Computed values

CdI2-type MgI2 (P-3m1)
functional: LDA (VWN)
computed smallest valence-to-conduction band gap at the same k-point: 3.459 eV

GaIn2P2As (P3m1)
functional: HSE03
computed smallest valence-to-conduction band gap at the same k-point: 0.630 eV

BaSrHf2O6 (I-42m), (100) surface, 5.8 Å film
functional: PBEsol
remark: doubtful
computed smallest valence-to-conduction band gap at the same k-point: 3.653 eV

diamond cubic silicon, (110) surface, 5.8 Å thick hydrogen-passivated film
functional: r²SCAN
computed smallest valence-to-conduction band gap at the same k-point: 1.748 eV
expt.: bulk Si (Fd-3m): smallest direct gap 3.4 eV (298 K, at Γ)

GaIn2P3 (Imm2), (010) surface, 6.1 Å thick layer
functional: HSE06@PBE
computed smallest valence-to-conduction band gap at the same k-point: 1.700 eV

delafossite CuYO2 (R-3m)
functional: PBEsol
computed smallest valence-to-conduction band gap at the same k-point: 2.678 eV

KAgO2 (P21/c), (010) surface, 3.7 Å film
functional: PBEsol
computed smallest valence-to-conduction band gap at the same k-point: 1.603 eV

Cd2PCl (R3m), (11-20) surface, 8.6 Å thick layer
functional: r2SCAN+D4
computed smallest valence-to-conduction band gap at the same k-point: 1.304 eV

1T-SnSSe, 2D sheet, 3-layer slab
functional: HSE06@PBE
computed smallest valence-to-conduction band gap at the same k-point: 1.682 eV

Ga4InSb5 (R3m), (11-20) surface, 6.7 Å thick layer
functional: PBE
computed smallest valence-to-conduction band gap at the same k-point: 0.530 eV

Cd3Se2Te (P63mc), (10-10) surface, 11.4 Å film
functional: PBEsol
computed smallest valence-to-conduction band gap at the same k-point: 0.862 eV

Ga5P2As3 (Imm2)
functional: r2SCAN+D3(BJ)
computed smallest valence-to-conduction band gap at the same k-point: 1.546 eV
expt.: GaAs0.6P0.4 (alloy, F-43m): band gap 1.91 eV (300 K)

3R-tungsten disulfide (R3m), 2D sheet, 2-layer slab
functional: r²SCAN
computed smallest valence-to-conduction band gap at the same k-point: 1.970 eV
expt.: bulk WS2 (3R, R3m): smallest direct gap 2.06 eV (77 K, A exciton transition energy, exciton binding not added)

α-quartz germanium dioxide, (0001) surface, 9.5 Å thick layer
functional: WC
computed smallest valence-to-conduction band gap at the same k-point: 3.724 eV
expt.: bulk GeO2 (hexagonal, quartz type, P3121): band gap 6.6 eV

AlGaN2 (Pmn2_1), (100) surface, 4.7 Å thick layer
functional: HSE06@PBE
computed smallest valence-to-conduction band gap at the same k-point: 2.893 eV

Sn3MgO4 (Pmm2)
functional: r2SCAN+D3(BJ)
computed smallest valence-to-conduction band gap at the same k-point: 2.154 eV

Sb4Se3Te3 (Cm), sheet, 2 layers
functional: HSE06+D3(BJ)
computed smallest valence-to-conduction band gap at the same k-point: 0.573 eV

InGaSe2 (P63mc)
functional: HSE06@PBE
computed smallest valence-to-conduction band gap at the same k-point: 1.081 eV

CdHgTe2 (P3m1), (11-20) surface, 9.2 Å film
functional: HSE06
computed smallest valence-to-conduction band gap at the same k-point: 1.875 eV

pyrite-type iron diselenide, (001) surface, 11.4 Å thick layer
functional: PBEsol
remark: doubtful
computed smallest valence-to-conduction band gap at the same k-point: 0.232 eV

HfTiO4 (P-421m), (001) surface, 6.2 Å film
functional: PBEsol
computed smallest valence-to-conduction band gap at the same k-point: 3.391 eV

hafnium silicate (Pmn2_1), (100) surface, 6.0 Å thick layer
functional: PBEsol
computed smallest valence-to-conduction band gap at the same k-point: 3.957 eV

LuF3 (P-3m1), (11-20) surface, 5.8 Å film
functional: PBEsol
computed smallest valence-to-conduction band gap at the same k-point: 5.828 eV

AlIn2P3 (P3m1), (11-20) surface, 6.2 Å thick layer
functional: PBE
computed smallest valence-to-conduction band gap at the same k-point: 0.825 eV

silica (C222_1)
functional: HSEsol
computed smallest valence-to-conduction band gap at the same k-point: 7.486 eV
expt.: SiO2 (P42/mnm): optical gap 8.75 eV (single crystal, 290 K, optical absorption threshold)

TiCu4S4 (I-42m), (001) surface, 15.7 Å thick layer
functional: WC
computed smallest valence-to-conduction band gap at the same k-point: 1.507 eV

AlGa2PAs2 (Imm2), (010) surface, 6.0 Å thick layer
functional: LDA
computed smallest valence-to-conduction band gap at the same k-point: 0.656 eV

InGaSbBi (R3m), (11-20) surface, 9.1 Å thick layer
functional: PBEsol
computed smallest valence-to-conduction band gap at the same k-point: 0.526 eV

chalcopyrite magnesium silicon arsenide, (110) surface, 8.4 Å thick layer
functional: HSEsol
computed smallest valence-to-conduction band gap at the same k-point: 1.551 eV
expt.: bulk MgSiAs2 (I-42d): band gap 1.83 eV

epsilon-indium sulfide
functional: PBE+D3(BJ)
computed smallest valence-to-conduction band gap at the same k-point: 0.742 eV
expt.: In2S3 (β, I41/amd): smallest direct gap 2.03 eV (300 K, optical)

wurtzite ZnO (P63mc), (10-10) surface, 5.6 Å film
functional: PBE+D4
computed smallest valence-to-conduction band gap at the same k-point: 1.368 eV
expt.: bulk ZnO (P63mc): band gap 3.34 eV

zinc selenide, film with its surfaces parallel to the (110) planes, thickness ≈ 10 Å
functional: HSE06@PBE
computed smallest valence-to-conduction band gap at the same k-point: 2.848 eV